Q: What does r²SCAN+rVV10 give for C17H8Fe2O5 in P-1?
A: The distance to the next valence band is 0.00 eV.

Q: What does r²SCAN+U give for graftonite-type manganese(II) phosphate?
A: The gap slope with pressure is -31.6 meV/GPa, the calculated gap slope with log volume is 2.61 eV, the calculated least direct gap slope with log volume is -1.44 eV, the log moment slope with log volume is 0.05 and the hydrostatic bulk modulus is 82.6 GPa.

Task: estimate the r²SCAN result for MnNi4Ge in C2/m.
Answer: elastic constant (C11) 279 GPa, elastic constant (C12) 172 GPa, elastic constant (C13) 110 GPa, elastic constant (C22) 248 GPa, elastic constant (C23) 157 GPa and elastic constant (C33) 284 GPa

Task: estimate the r²SCAN result for Y3Mg2Pd3In in Amm2.
Answer: resistivity times mean free path along worst axis 32.6 ×10⁻¹⁶ Ω m²

Q: What does r²SCAN+rVV10 give for FrCr5Te8 in C2/m?
A: The volume is 27.7 Å³/atom.

Task: estimate the r²SCAN result for CuVS3 in Pnma.
Answer: mean Bader basin volume (Cu) 12.2 Å³, mean Bader basin volume (V) 8.6 Å³ and mean Bader basin volume (S) 23.1 Å³

Q: What does r²SCAN give for K2CePuO6 in Fm-3m?
A: The magnetic moment is 0.00 μB/atom.

Q: What does r²SCAN+U shifted to the HSE06 gap give for NiMn4O8 in C2/m?
A: The refractive index at 589 nm (at 10° from a) is 2.15, the refractive index at 589 nm (nearly perpendicular to the ab plane) is 2.39 and the refractive index at 589 nm (along b) is 2.53.

Q: What does HSE06 give for EuGa2Se2S2 in Cccm?
A: The calculated least direct gap is 2.13 eV.

Q: What does r²SCAN give for LaMn2Si2B in P4/mmm?
A: The magnetic moment is 0.90 μB/atom.

Q: What does r²SCAN give for Y3Ni4Zn2 in Amm2?
A: The formation energy is -0.37 eV/atom.

Task: estimate the r²SCAN+U result for Cs8Fe2O7 in P21/c.
Answer: elastic constant (C11) 41.4 GPa, elastic constant (C12) 19.8 GPa, elastic constant (C13) 26.7 GPa, elastic constant (C22) 56.1 GPa, elastic constant (C23) 24.1 GPa and elastic constant (C33) 51.0 GPa

Task: estimate the r²SCAN result for RuBiAsO in P4/nmm.
Answer: states at Fermi level with spin-orbit coupling 0.31 per eV per atom

Q: What does r²SCAN give for Mg8NiPt2 in Immm?
A: The permittivity at 633 nm (ε1) is -9.8 and the permittivity at 633 nm (ε2) is 15.

Task: estimate the r²SCAN result for M-type ytterbium tantalate.
Answer: magnetic moment 0.17 μB/atom
In the lab, YbTaO4 (M' monoclinic, P2/c) shows a saturation moment per atom of 0.249 μB (powder, isothermal magnetization up to 14 T).

Task: estimate the r²SCAN+rVV10 result for La2In5Bi5 in C2/m.
Answer: mean Bader basin volume (La) 24.8 Å³, mean Bader basin volume (In) 27.1 Å³ and mean Bader basin volume (Bi) 35.9 Å³